- Zr3OS5 (Cm, no. 8): r2SCAN+rVV10 shear modulus 24 GPa, Young's modulus 59 GPa
- LaPd4Au (F-43m, no. 216): r2SCAN shear modulus 42 GPa, Young's modulus 115 GPa
- Mg4Sc2Zr3N9 (Immm, no. 71): r2SCAN shear modulus 134 GPa, Young's modulus 328 GPa
- Be5PoTe4 (I-4): r2SCAN+rVV10 shear modulus 41 GPa, Young's modulus 101 GPa
- LaSnS (P4/nmm, no. 129): r2SCAN+rVV10 shear modulus 40 GPa, Young's modulus 102 GPa
- Ti5Ge3 (I4/mcm): r2SCAN shear modulus 82 GPa, Young's modulus 206 GPa
- Li10ZnP4 (P-43m, no. 215): r2SCAN shear modulus 40 GPa, Young's modulus 93 GPa
- LiAgSc2S4 (Imma): r2SCAN+rVV10 shear modulus 35 GPa, Young's modulus 91 GPa
- thallium(I) metaphosphate (TlPO3) (Pnma, no. 62): r2SCAN+rVV10 shear modulus 14 GPa, Young's modulus 37 GPa
- La2Zn3Ga5 (P-4m2): PBEsol shear modulus 47 GPa, Young's modulus 118 GPa
- Lu4GeAs3 (Pm-3m, no. 221): r2SCAN shear modulus 53 GPa, Young's modulus 130 GPa
- TlCuO2 (R-3m, no. 166): r2SCAN+U shear modulus 21 GPa, Young's modulus 60 GPa
- tantalum oxide triiodide (TaOI3) (P21/m, no. 11): r2SCAN+rVV10 shear modulus 13 GPa, Young's modulus 34 GPa
- Cs2SnGe (P-42c, no. 112): r2SCAN shear modulus 5 GPa, Young's modulus 13 GPa
- rock-salt PbTe (Fm-3m): r2SCAN+rVV10 shear modulus 28 GPa, Young's modulus 69 GPa [experimental value: shear modulus 21.1 GPa (300 K, from measured sound speeds, ultrasonic pulse-echo), Young's modulus 54.1 GPa (300 K, from measured sound speeds, ultrasonic pulse-echo)]
- BiRhSe (Pbca, no. 61): r2SCAN+rVV10 shear modulus 59 GPa, Young's modulus 152 GPa
- SrW2O6 (C2/m): r2SCAN+U shear modulus 40 GPa, Young's modulus 105 GPa
- Pb2Be4O7 (P63mc, no. 186): PBEsol shear modulus 85 GPa, Young's modulus 218 GPa
- Sb2Te3 (P63mc): r2SCAN+rVV10 shear modulus 18 GPa, Young's modulus 45 GPa [experimental value: Sb2Te3 (R-3m): shear modulus 18 GPa (polycrystal, 300 K, resonant ultrasound), Young's modulus 45 GPa (polycrystal, 300 K, resonant ultrasound)]
- Cu2ZnGe5P8 (C2, no. 5): r2SCAN+rVV10 shear modulus 58 GPa, Young's modulus 144 GPa
- Pd5Au7 (Immm, no. 71): r2SCAN shear modulus 41 GPa, Young's modulus 115 GPa
- CsInSb4 (C2): r2SCAN shear modulus 9 GPa, Young's modulus 23 GPa
- Cd2PCl (I-42d, no. 122): r2SCAN+rVV10 shear modulus 8 GPa, Young's modulus 23 GPa
- InSn4Sb5 (R3m, no. 160): r2SCAN+rVV10 shear modulus 26 GPa, Young's modulus 66 GPa
- Cs3Cu5O4 (P21/c): r2SCAN+U shear modulus 8 GPa, Young's modulus 22 GPa
- Ag3Ru4Te8SeCl (Pm, no. 6): r2SCAN shear modulus 40 GPa, Young's modulus 104 GPa
- Heusler Ru2TiAl (Fm-3m, no. 225): r2SCAN shear modulus 98 GPa, Young's modulus 256 GPa
- AlSiS (R-3m, no. 166): r2SCAN+D4 shear modulus 26 GPa, Young's modulus 64 GPa
- HgCdTe2 (P3m1, no. 156): r2SCAN shear modulus 13 GPa, Young's modulus 36 GPa
- wurtzite indium mononitride: r2SCAN+rVV10 shear modulus 56 GPa, Young's modulus 148 GPa
- distrontium nitride (Sr2N) (R-3m, no. 166): r2SCAN shear modulus 11 GPa, Young's modulus 29 GPa
- Y2Hf3N6 (C2/m): r2SCAN shear modulus 129 GPa, Young's modulus 315 GPa